Compound; Symmetry; System; Method; Result; expt.
BeSiO3; R-3c; -; HSE; magnetic moment 0.00 Bohr magnetons per atom; -
FeZrTe; F-43m; -; r²SCAN+rVV10; "ρ 8.28 g/cc; energy relative to the most stable decomposition products 254 meV per atom; cohesive energy of the solid 4.91 eV atom⁻¹"; -
In7Se2S7; P-3m1; -; r²SCAN+rVV10; "ρ 4.79 g/cc; energy relative to the most stable decomposition products 32 meV per atom; cohesive energy of the solid 3.54 eV atom⁻¹"; -
CsSc2SbO6; R-3; -; a fit to the RPA's screening (on r²SCAN's bands); screening parameter μ 1.29 Å⁻¹; -
La4Ni2HfTiO12; P-1; -; r²SCAN+U; computed band gap 2.22 eV; -
LiMg4Pd4GeSb3; Pmm2; -; r²SCAN+rVV10; "photon-energy span of the optically clear window above the lowest-lying plasmon mode 0.00 eV; width of the hyperbolic energy window 0.00 eV; C* value in CIELAB colour space 48; CIELAB lightness 51; a* (CIE 1976 L*a*b*) 44; b* color value (+ yellow, − blue) -18"; -
CaGa2O4; P21/m; temperature: 300, carriers: electrons, doping: 19; r²SCAN; longitudinal modulus used as AMSET input 230 GPa; -
ordered Zr0.75Ti0.25O2; I-42m; -; DD-r²SCANH with spin-orbit coupling; computed band gap 5.64 eV; -
MgBe2O3; R3m; -; HSE; mean atomic volume 8.0 A^3/atom; -
Li2Cu2ScTe4; P-3m1; -; optB86b-vdW; ΔE_f -0.72 eV atom⁻¹; -
LiMgAs; F-43m; -; HSE; "computed minimum direct energy gap 2.50 eV; computed band gap including spin-orbit coupling 1.84 eV; ρ 3.01 g/cc; energy relative to the most stable decomposition products -85 meV per atom"; -
Ge2Te3; C2; -; r²SCAN+rVV10; mean atomic volume 33.8 A^3/atom; -
BeB2O4; Cc; -; r²SCAN; mean atomic volume 7.1 A^3/atom; -
zinc cyanamide (ZnCN2); P42/mmc; -; r²SCAN+rVV10; mean atomic volume 12.7 A^3/atom; ZnCN2 (I-42d): volume = 13.16 Å³/atom (293 K, diffraction)
Mg3Sb; Pm-3m; no spin; r²SCAN; computed band gap 0.00 eV; -
K2Mg3Te4; Cm; -; r²SCAN; high-frequency dielectric constant ε_∞ 4.48; -